First-principles data

Task: estimate the DFT (PBEsol) result for tetragonal intermetallic BaZnIn6 (space group P4/mmm).
Answer: average volume per atom 26.9 Å³ per atom

Q: What does MACE-MPA-0 (machine-learned potential) give for orthorhombic Cu2CoSnS4 (copper cobalt tin sulfide) (space group Fmm2) (under uniaxial strain of -1% in the [010] direction)?
A: The average volume per atom is 19.4 Å³ per atom.
Experiment gives unstrained Cu2CoSnS4 (I-42m) a volume of 19.63 Å³/atom (diffraction).

Task: estimate the r2SCAN meta-GGA result for GaFeTa2O8 (space group Cm).
Answer: average volume per atom 12.7 Å³ per atom

Task: estimate the DFT (PBEsol) result for monoclinic In7GaAs4Bi4 (space group Pm) (under uniaxial strain of +1% in the [010] direction).
Answer: average volume per atom 32.2 Å³ per atom

Task: estimate the PBEsol+D3 result for 3R-CaSi2 (space group R-3m).
Answer: average volume per atom 21.6 Å³ per atom
Measurements on CaSi2 (P-3m1) find a volume of 22.25 Å³/atom (diffraction).

Task: estimate the HSE06 hybrid DFT result for cubic intermetallic VAu3 (space group Pm-3m).
Answer: average volume per atom 17.5 Å³ per atom

Q: What does Stillinger-Weber (force field) give for trigonal CdZnS2 (cadmium zinc sulfide) (space group P3m1) (+2% biaxial strain parallel to (0001))?
A: The average volume per atom is 22.7 Å³ per atom.

Task: estimate the SevenNet-l3i5 (machine-learned potential) result for tetragonal Ni10AlGaAs2 (nickel aluminum gallium arsenide) (space group I4/mmm).
Answer: average volume per atom 12.3 Å³ per atom

Task: estimate the rev-vdW-DF2 result for trigonal VMo3Se6Te2 (space group P3m1).
Answer: average volume per atom 21.5 Å³ per atom

Task: estimate the PET-OMAD-S (machine-learned potential) result for orthorhombic Ag2CuSbSe4 (space group Fmm2).
Answer: average volume per atom 25.0 Å³ per atom

Task: estimate the r2SCAN meta-GGA result for Bi2Ir2O7 pyrochlore (+1.5% biaxial strain parallel to (111)).
Answer: average volume per atom 12.9 Å³ per atom

Q: What does PET-OMat-S (machine-learned potential) give for monoclinic intermetallic CoSn (space group C2/m)?
A: The average volume per atom is 16.6 Å³ per atom.

Task: estimate the PET-MAD-S 1.6 (machine-learned potential) result for Ca3MgC4N8 (space group R-3m).
Answer: average volume per atom 13.6 Å³ per atom

Q: What does r²SCAN+D3(BJ) give for rhombohedral CO2 (space group R-3c) (under 2 GPa pressure)?
A: The average volume per atom is 12.2 Å³ per atom.
Experiment gives CO2 (Pa-3) at ambient pressure a volume of 14.82 Å³/atom (150 K, diffraction).

Task: estimate the EAM (force field) result for fluorite-type PtAl2 (space group Fm-3m) (under uniaxial strain of +1% in the [111] direction).
Answer: average volume per atom 16.9 Å³ per atom
Experiment gives unstrained PtAl2 (Fm-3m) a volume of 17.20 Å³/atom (diffraction).

Q: What does r2SCAN meta-GGA give for VCrNi12In2 (space group I4/mmm)?
A: The average volume per atom is 11.7 Å³ per atom.

Q: What does PET-OMat-S (machine-learned potential) give for orthorhombic Sr2Mn4GaSi3 (strontium manganese gallium silicide) (space group Amm2)?
A: The average volume per atom is 18.3 Å³ per atom.

Task: estimate the HSE06 hybrid DFT result for hexagonal V4ZnAlC2 (vanadium zinc aluminum carbide) (space group P-6m2) (under uniaxial strain of +3% in the [1-100] direction).
Answer: average volume per atom 11.9 Å³ per atom

Task: estimate the DFT (PBEsol) result for rhombohedral intermetallic Ti3V3MoCo (space group R-3).
Answer: average volume per atom 14.0 Å³ per atom

Task: estimate the r²SCAN+D3(BJ) result for monoclinic W2Mo2S2Te5Se (space group Cm) (+1.5% biaxial strain parallel to (001)).
Answer: average volume per atom 23.9 Å³ per atom

Q: What does DFT (PBEsol) give for hexagonal Y3PdNiCuSi3 (space group P-6) (-2.4% biaxial strain parallel to (0001))?
A: The average volume per atom is 16.8 Å³ per atom.

Q: What does r2SCAN meta-GGA give for Nb3Sb (space group Pm-3n) (-2% uniaxial strain along [001])?
A: The average volume per atom is 18.2 Å³ per atom.
In experiments on unstrained Nb3Sb (Pm-3n), the volume is 18.24 Å³/atom (diffraction).

Task: estimate the r2SCAN meta-GGA result for tetragonal Ca4SbS2Cl (space group I4/mmm).
Answer: average volume per atom 26.2 Å³ per atom

Q: What does WC give for trigonal NaInHfF6 (sodium indium hafnium fluoride) (space group P312)?
A: The average volume per atom is 18.5 Å³ per atom.

Task: estimate the DFT-LDA result for tetragonal intermetallic Pt3Ag5 (space group P4/mmm).
Answer: average volume per atom 15.5 Å³ per atom

Task: estimate the PET-OMat-S (machine-learned potential) result for wurtzite BeO (under uniaxial strain of -1.2% in the [1-100] direction).
Answer: average volume per atom 7.0 Å³ per atom
Measurements on unstrained BeO (P63mc) find a volume of 6.90 Å³/atom (diffraction).

Q: What does r²SCAN+rVV10 give for InB4N2As3 (space group R3m)?
A: The average volume per atom is 12.5 Å³ per atom.

Q: What does DFT (PBEsol) give for rhombohedral intermetallic Y3Pd2In7 (space group R-3m)?
A: The average volume per atom is 22.6 Å³ per atom.

Task: estimate the r2SCAN meta-GGA result for Zr2Zn3Al3 (space group Pmmm).
Answer: average volume per atom 16.6 Å³ per atom

Task: estimate the r2SCAN meta-GGA result for triclinic intermetallic Ag5PdAl (space group P1) (under 4 GPa pressure).
Answer: average volume per atom 16.0 Å³ per atom

Task: estimate the N12 result for trigonal Ga4P2AsSb (space group P3m1) (-1.5% biaxial strain parallel to (0001)).
Answer: average volume per atom 22.0 Å³ per atom

Task: estimate the DFT-LDA result for rhombohedral AgSn2Sb (silver tin antimonide) (space group R-3m) (-1% biaxial strain parallel to (0001)).
Answer: average volume per atom 24.9 Å³ per atom